Simulation summary

DFT (PBEsol) run on Al₂GaInN₄ (space group P3m1, trigonal) finished: volume = 11.9 Å^3/atom
PET-OMat-S (machine-learned potential) run on Ag₄Ni (space group I4/mmm, tetragonal) finished: volume = 16.3 Å^3/atom
DFT (PBEsol) run on Mg2Zn3SSe4 (space group R3m), +1.5% biaxial strain in the (10-10) plane finished: volume = 23.5 Å^3/atom
Stillinger-Weber (force field) run on CdHg5S5Se (space group P3m1) finished: volume = 25.6 Å^3/atom
MACE-MPA-0 (machine-learned potential) run on HfSc3Zn8 (space group P3m1) finished: volume = 16.7 Å^3/atom
HSE06 hybrid DFT run on Ga₃Pt₅ (space group Pbam, orthorhombic), -3% [001] uniaxial strain finished: volume = 14.8 Å^3/atom [measured: unstrained Ga3Pt5 (Cmmm): volume = 14.74 Å³/atom (diffraction)]
SG4 run on AlIrLi2 (space group I4/mmm) finished: volume = 13.5 Å^3/atom
DFT (PBEsol) run on Br₂Cl₂Cs₂F₂Si (space group Fmmm, orthorhombic) finished: volume = 29.7 Å^3/atom
HSE06+D3 run on AlGa₃Se₃Te (space group P3m1, trigonal), at a pressure of 1 GPa finished: volume = 25.5 Å^3/atom
rev-vdW-DF2 run on Pt₂Se₃Te₃V (space group Cm, monoclinic) finished: volume = 23.4 Å^3/atom
DFT (PBEsol) run on TlSe-type InTe₂Tl, under biaxial strain of -1% in the (100) plane finished: volume = 31.0 Å^3/atom [measured: unstrained InTe2Tl (I4/mcm): volume = 32.28 Å³/atom (diffraction)]
DFT (PBEsol) run on Al₃Cu₂HfNiSc₂ (space group Ima2, orthorhombic) finished: volume = 15.9 Å^3/atom
SevenNet-0 (machine-learned potential) run on AlAs₂Ga₂P (space group Imm2, orthorhombic), under biaxial strain of -1% in the (010) plane finished: volume = 22.4 Å^3/atom
HSE06 hybrid DFT run on BiCa₂K₂Sb (space group P4mm, tetragonal) finished: volume = 40.2 Å^3/atom
rev-vdW-DF2 run on In₂SSe (space group Cm, monoclinic) finished: volume = 25.3 Å^3/atom
r2SCAN meta-GGA run on SrCa3MgIn3 (space group R3m), R3m order with 25% unlike pairs finished: volume = 30.0 Å^3/atom
DFT (PBEsol) run on C₅Mo₂Ta₂Zr (space group C2/m, monoclinic) finished: volume = 11.0 Å^3/atom
HSE06 hybrid DFT run on Pb₅S₂SeTe₂ (space group I4mm, tetragonal), at a pressure of 2 GPa finished: volume = 29.6 Å^3/atom
PET-OMat-S (machine-learned potential) run on Cr₆Ge₆Zr (space group P6/mmm, hexagonal), -1.5% [0001] uniaxial strain finished: volume = 14.0 Å^3/atom
rVV10 run on C₄F₄S₃ (space group P1̄, triclinic) finished: volume = 15.6 Å^3/atom
r2SCAN meta-GGA run on Ag₂As₂CaLi₂ (space group R3̄m, rhombohedral) finished: volume = 18.8 Å^3/atom
DFT (PBEsol) run on AgAs₂La₂O (space group C2/m, monoclinic) finished: volume = 21.6 Å^3/atom
BEEF-vdW run on RhRu7 (space group Fm-3m) finished: volume = 14.0 Å^3/atom
r2SCAN meta-GGA run on B₂BaBe₂F₂O₆Zn (space group P3̄, trigonal) finished: volume = 10.1 Å^3/atom
PET-MAD-S 1.6 (machine-learned potential) run on In2CoNiSn2 (space group R3m) finished: volume = 19.3 Å^3/atom
r2SCAN meta-GGA run on Hf4TeSe3 (space group Cc), Cc order with 50% unlike pairs finished: volume = 20.3 Å^3/atom
DFT (PBEsol) run on W3MoO12 (space group Pmmm), +1.6% biaxial strain in the (010) plane finished: volume = 14.0 Å^3/atom
DFT-LDA run on Rb (space group I4/mmm, tetragonal) finished: volume = 77.5 Å^3/atom [measured: Rb (Im-3m): volume = 88.23 Å³/atom (77 K, diffraction)]
rev-vdW-DF2 run on CGeSi (space group P3̄m1, trigonal) finished: volume = 15.0 Å^3/atom
MACE-MPA-0 (machine-learned potential) run on Al₆Ge₂Mn (space group P6̄2m, hexagonal) finished: volume = 15.9 Å^3/atom
HSE06 hybrid DFT run on Cu₄Ge₂SSe₄Te (space group Cm, monoclinic) finished: volume = 22.1 Å^3/atom
HSE06 hybrid DFT run on Ti4Ir2Si3Ge (space group Amm2) finished: volume = 14.7 Å^3/atom